First-principles data

formula & space group & case & method & remark & highest optical phonon frequency at Γ [1/cm] & experiment \\
\hline
Cu$_3$NiAl$_8$ & Pm$\bar{3}$m & - & DFT-r2SCAN & without LO-TO splitting & 335 & - \\
LaAu2Zn3 & P6/mmm & - & SevenNet-l3i5 (machine-learned potential) & without LO-TO splitting & 168 & - \\
Ti2WNi & Fm-3m & +1.5% uniaxial strain along [001], other dimensions held & MACE-MPA-0 (machine-learned potential) & without LO-TO splitting & 191 & - \\
hexagonal Ga$_2$S$_3$ & - & -2% equibiaxial strain in (0001) & DFT-PBEsol & without LO-TO splitting & 398 & unstrained Ga2S3 (Cc): highest zone-centre phonon 411 cm⁻¹ (powder, infrared spectroscopy) \\
hcp Au & P63/mmc & -1% uniaxial strain along [11-20] & DFT-HSE06 & doubtful: the k-mesh, or the interpolation on it, may be too coarse; without LO-TO splitting & 142 & - \\
zincblende ZnSe & - & uniaxial strain ε = -0.5% along [110] & DFT-PBEsol & without LO-TO splitting & 211 & unstrained ZnSe (zinc blende, F-43m): highest zone-centre phonon 205 cm⁻¹ (powder, 300 K, Raman scattering) \\
Y$_2$AlN$_3$ & Immm & +1.6% equibiaxial strain in (010) & DFT-r2SCAN & without LO-TO splitting & 570 & - \\
RbTl$_2$TaO$_4$ & Cm & - & DFT-HSE06 & without LO-TO splitting & 861 & - \\
SnMoS$_4$ & Cm & - & rVV10 & without LO-TO splitting & 358 & - \\
monoclinic ScOF & P21/c & - & DFT-r2SCAN & without LO-TO splitting & 677 & - \\
ScZr2Al & I-4m2 & - & DFT-PBEsol & without LO-TO splitting & 261 & - \\
LiCaRuGa$_3$ & R3m & -1.5% equibiaxial strain in (0001) & PET-OMAD-S (machine-learned potential) & without LO-TO splitting & 341 & - \\